DFT results

HgTe (F-43m) / HSE06 / calculated band gap: 0.00 eV; vs lab value: band gap = 0.0 eV (zincblende, 298 K, zero-gap, direct)
orthorhombic In₂AlAs₃ (Imm2) / HSE06@PBE / calculated band gap: 1.00 eV
α-germanium(II) telluride (R3m) / PBE0@PBE / calculated band gap: 1.27 eV; vs lab value: optical gap = 0.5 eV
caesium silver antimony chloride double perovskite (Fm-3m), +1.2% biaxial strain in the (111) plane / PBEsol / calculated band gap: 1.10 eV
rhombohedral HfSiC₂ (R3m) / HSE06 / calculated band gap: 2.05 eV
hexagonal ScAuGe (P6₃mc), -4.5% biaxial strain in the (0001) plane / AM05 / calculated band gap: 0.00 eV
rutile magnesium difluoride / PBE+D3(BJ) / calculated band gap: 7.03 eV; vs lab value: band gap = 12.4 eV (reflectance)
O3-NaCoO2 (R-3m) / LDA / calculated band gap: 0.80 eV
tetragonal ordered Ga₀.₅Al₀.₅Sb (P-4m2), at 2 GPa / PBEsol+D3(BJ) / calculated band gap: 0.58 eV
zinc-blende boron monophosphide (F-43m), -4.5% biaxial strain in the (111) plane / PBEsol / calculated band gap: 0.52 eV; vs lab value: unstrained BP (F-43m): band gap = 2.0 eV (298 K)
antifluorite dirubidium telluride / PBEsol+D3(BJ) / calculated band gap: 2.00 eV; vs lab value: Rb2Te (phase not stated): band gap = 3.3 eV
NiAs-type titanium monosulphide / PBEsol / calculated band gap: 0.00 eV